First-principles data

crystal	space group	system	experiment	functional	result
HgTe	F-43m	-1.5% uniaxial strain along [110]	unstrained HgTe (F-43m): volume 33.50 Å³/atom (diffraction)	B3PW91	volume 35.6 Å³ per atom
CoBi2O6	P-31m	+0.8% uniaxial strain along [0001]	-	HSE06	largest spin moment on one atom 2.758 μB
Ga<sub>2</sub>Al<sub>2</sub>BiSb<sub>3</sub>	C2, No. 5	-	-	r2SCAN	volume 29.9 Å³ per atom
Zr<sub>2</sub>S<sub>3</sub>Te	P3m1, No. 156	-	-	HSE06+D3(BJ)	lowest optical phonon at the zone centre (negative if imaginary) 34.92 cm⁻¹